Computed values

Calculations on cubic Gd$_{3}$YO$_{6}$ (Ia$\bar{3}$, No. 206) with HSE06 yield a computed minimum direct band gap of 5.33 eV, a density of 7.02 g/cm3 and an energy relative to competing phases of 0 meV atom⁻¹.
With r²SCAN+U, we obtain for triclinic Y$_{2}$CuGe$_{4}$O$_{12}$ (P$\bar{1}$, No. 2) an E$_{f}$ of -2.38 eV per atom.
Calculations on triclinic K$_{2}$B$_{4}$O$_{7}$ (P$\bar{1}$, No. 2) with diffusion Monte Carlo on cohesion (with LDA's fixed nodes, against r²SCAN) yield a change in cohesive energy on going from DFT to diffusion QMC of -0.06 eV per atom.
With r2SCAN, we obtain for LaNi2Al3 (P6/mmm) a B$_{0}$ of 111 GPa.
Calculations on the orthorhombic RaBrCl(001) surface (Pnma, No. 62) with r²SCAN+rVV10 yield a surface energy σ of 0.31 J/m^2.
With r²SCAN+U+rVV10, we obtain for monoclinic NiO(OH) (Cm, No. 8) a shear modulus G of 51 GPa and an elastic modulus of 133 GPa.
With PBEsol+DMFT at 600 K with a fixed double counting, we obtain for cubic Ti$_{3}$VC$_{4}$ (Pm$\bar{3}$m, No. 221) a magnetic-ion contribution to the states at the poorer edge of the DMFT gap (0 if there is no gap or a wide band sets it) of 0.00 %.
With r2SCAN, we obtain for monoclinic CuTaO$_{3}$ (C2/m, No. 12) a B$_{0}$ of 62 GPa.
Calculations on tetragonal K$_{2}$NiH$_{5}$ (P4/mmm, No. 123) with r2SCAN yield an average E$_{des}$ (full H$_{2}$ desorption) of 0.88 eV per molecule and a total releasable H$_{2}$ content by weight of 3.55 %.
In the lab, ThC2 (C2/c) shows a formation enthalpy of -117.2 kJ/mol, or -0.4049 eV/atom (monoclinic, 298 K). With the RPA on formation and cohesion (on r²SCAN's orbitals), we obtain for α-ThC$_{2}$ (C2/c, No. 15) a random-phase-approximation (RPA) formation energy of -0.26 eV per atom.
In the lab, GeS (Pnma) shows a cohesive energy of 715 kJ/mol (heats of formation). With AFQMC on cohesion (with the RPA's size correction), we obtain for α-GeS an AFQMC cohesive energy of 3.781 eV per atom and a ratio of the correlation contribution to the total cohesive energy of 54 %.
Calculations on the trigonal V$_{2}$Mn$_{4}$Al$_{3}$(10$\bar{1}$2) surface (P$\bar{3}$m1, No. 164) with r2SCAN yield a work function of 4.40 eV.
With r2SCAN, we obtain for Ti4H9 (I4/mmm) a shear modulus G of 26 GPa and an elastic modulus of 74 GPa.
Calculations on perovskite EuPdH$_{3}$ with r2SCAN yield a B$_{0}$ of 95 GPa.
With r²SCAN+U, we obtain for monoclinic Fe$_{2}$O$_{2}$(TeO$_{3}$) (P2$_{1}$/c, No. 14) an average volume per atom of 12.6 Å3/atom.
With r²SCAN+rVV10, we obtain for BeAl2SiN4 (I-42m) a B$_{0}$ of 221 GPa.
With r2SCAN, we obtain for Hf3GaN (Pm-3m) an average volume per atom of 16.8 Å3/atom.
Calculations on hexagonal La$_{3}$BeCrS$_{7}$ (P6$_{3}$, No. 173) with r2SCAN yield an average volume per atom of 22.4 Å3/atom.
Calculations on ScI2Br (C2/m) with r²SCAN+rVV10 yield a shear modulus G of 8 GPa and an elastic modulus of 20 GPa.
Experiment gives CaMoO4 (I41/a) a formation enthalpy of -372.3 kcal/mol, or -2.691 eV/atom (298 K). With the RPA on formation and cohesion (on r²SCAN's orbitals), we obtain for scheelite-type CaMoO4 (I41/a) a random-phase-approximation (RPA) formation energy of -2.63 eV per atom and an E$_{coh}$ (RPA) of 5.58 eV per atom.
Calculations on HoMnSn2 (Pbam) with r2SCAN yield a density of 8.33 g/cm3, an energy relative to competing phases of -19 meV atom⁻¹ and a Fermi-level density of states of 0.51 per eV per atom.
Calculations on cubic Dy$_{4}$NiIn (F$\bar{4}$3m, No. 216) with r2SCAN yield a density of 8.92 g/cm3, an energy relative to competing phases of 8 meV atom⁻¹ and a Fermi-level density of states of 0.96 per eV per atom.
With r2SCAN, we obtain for tetragonal Rh$_{3}$Ge (I4/mcm, No. 140) a B$_{0}$ of 239 GPa.
Calculations on β1-NiZn (P4/mmm) (double counting: fixed, bands: pbesol, kelvin: 600) with PBEsol+DMFT at 600 K with a fixed double counting, paramagnetic yield a paramagnetic DMFT band gap of 0.0 eV, a ratio of the DMFT effective mass to the band mass of 1.26, a coefficient of the T-linear electronic heat capacity per formula unit in DMFT of 1.6 mJ/(mol K²), a max. long-lived local moment m$_{z}$ (DMFT, PM phase) of 0.04 μB and a largest single-axis instantaneous local moment from dynamical mean-field theory of 0.91 μB.
Calculations on rhombohedral K$_{4}$BeAs$_{2}$ (R$\bar{3}$m, No. 166) with r²SCAN+rVV10 yield a shear modulus G of 8 GPa and an elastic modulus of 21 GPa.
With PBEsol+DMFT at 600 K with a fixed double counting, paramagnetic, we obtain for YMn2Ge2 (I4/mmm) a paramagnetic DMFT band gap of 0.0 eV, a largest single-axis instantaneous local moment from dynamical mean-field theory of 3.31 μB and a local magnetic moment at long times in dynamical mean-field theory of 3.02 μB.
Calculations on La4MgMo2O12 (P-1) with HSE06 yield an average volume per atom of 12.5 Å3/atom.
Calculations on cubic Ti$_{3}$Sn (Pm$\bar{3}$m, No. 221) with r2SCAN yield an E$_{f}$ of -0.30 eV per atom.
Calculations on the rhombohedral Zr$_{2}$NiAl$_{3}$(21$\bar{3}$1) surface (R$\bar{3}$m, No. 166) (spin polarization neglected) with PBEsol yield a work function of 3.88 eV.
Calculations on orthorhombic IrGa$_{2}$ (Cmcm, No. 63) with the RPA on formation and cohesion (on r²SCAN's orbitals) yield an E$_{coh}$ (RPA) of 4.73 eV per atom and a random-phase-approximation (RPA) formation energy of -0.501 eV per atom.
As measured, TiO2 (Pnma) has a bulk modulus of 309 GPa (quasi-hydrostatic compression in a laser-heated diamond anvil cell). As measured, TiO2 (P42/mnm) has a Young's modulus of 284.2 GPa (density 4250 kg/m3, read from graph). As measured, TiO2 (phase not stated) has a shear modulus of 111 GPa. With HSE06, we obtain for ramsdellite-type TiO$_{2}$ a HSE06 Young's modulus of 158 GPa, a shear modulus G of 63.2 GPa, a bulk modulus calculated with the HSE06 hybrid functional of 106 GPa and an isotropic aggregate Poisson's ratio of 0.251.
With r2SCAN, we obtain for tetragonal Ti$_{2}$MoCu (P4/mmm, No. 123) an average volume per atom of 15.1 Å3/atom.